DFT results

Crystal  Space group  expt.  Theory  Remark  Result
Ba5Fe11O20(BO3)  #146  -  r2SCAN meta-GGA  -  maximum local magnetic moment 3.83 Bohr magnetons; saturation magnetization 0.10 T; energy of the lowest non-ferromagnetic order relative to the ferromagnetic state -434 meV per magnetic atom
OsOBr  #59  -  r²SCAN+D3  -  maximum local magnetic moment 0.54 Bohr magnetons; saturation magnetization 0.00 T; modulus of the electron spin polarization P(EF) 0.0 %; energy of the lowest non-ferromagnetic order relative to the ferromagnetic state -2 meV per magnetic atom
Co2FeTiS4  #8  -  r2SCAN meta-GGA  -  maximum local magnetic moment 3.19 Bohr magnetons; saturation magnetization 0.00 T
Cr2IrB2  Pnnm  -  r2SCAN meta-GGA  -  maximum local magnetic moment 2.40 Bohr magnetons; saturation magnetization 0.00 T; modulus of the electron spin polarization P(EF) 0.0 %
KNiCoSe2  #21  -  r²SCAN+rVV10  -  maximum local magnetic moment 2.11 Bohr magnetons; saturation magnetization 0.00 T; modulus of the electron spin polarization P(EF) 0.0 %; energy of the lowest non-ferromagnetic order relative to the ferromagnetic state -19 meV per magnetic atom
MnPdF6  R-3  -  r²SCAN+U  -  maximum local magnetic moment 2.66 Bohr magnetons; saturation magnetization 0.58 T; energy of the lowest non-ferromagnetic order relative to the ferromagnetic state 1 meV per magnetic atom
NiMoO4 (nickel(II) molybdate)  #109  NiMoO4 (C2/m): ordered moment = 1.45 μB (for Ni, 1.5 K, neutron powder diffraction)  r²SCAN+U  -  maximum local magnetic moment 1.67 Bohr magnetons; saturation magnetization 0.36 T; energy of the lowest non-ferromagnetic order relative to the ferromagnetic state 1 meV per magnetic atom
NH4VCl4  #88  -  r²SCAN+U+rVV10  the magnetic order is undecided  maximum local magnetic moment 1.67 Bohr magnetons; saturation magnetization 0.13 T; energy of the lowest non-ferromagnetic order relative to the ferromagnetic state 0.0 meV per magnetic atom
Li2CaOs2O7  #139  -  r2SCAN meta-GGA  -  maximum local magnetic moment 1.05 Bohr magnetons; saturation magnetization 0.00 T
Sr2CrF6  I4/mmm  -  r²SCAN+U  the magnetic order is undecided  maximum local magnetic moment 3.06 Bohr magnetons; saturation magnetization 0.00 T; energy of the lowest non-ferromagnetic order relative to the ferromagnetic state -0.6 meV per magnetic atom
hexagonal Laves phase HfFe2  -  HfFe2 (Fd-3m): saturation moment per atom = 1.12 μB (4.2 K, saturation magnetization)  r2SCAN meta-GGA  -  maximum local magnetic moment 2.56 Bohr magnetons; saturation magnetization 0.98 T; modulus of the electron spin polarization P(EF) 15 %; energy of the lowest non-ferromagnetic order relative to the ferromagnetic state 141 meV per magnetic atom
Na3LiCo2O6  #1  -  r2SCAN meta-GGA  -  maximum local magnetic moment 2.80 Bohr magnetons; saturation magnetization 0.00 T; energy of the lowest non-ferromagnetic order relative to the ferromagnetic state -300 meV per magnetic atom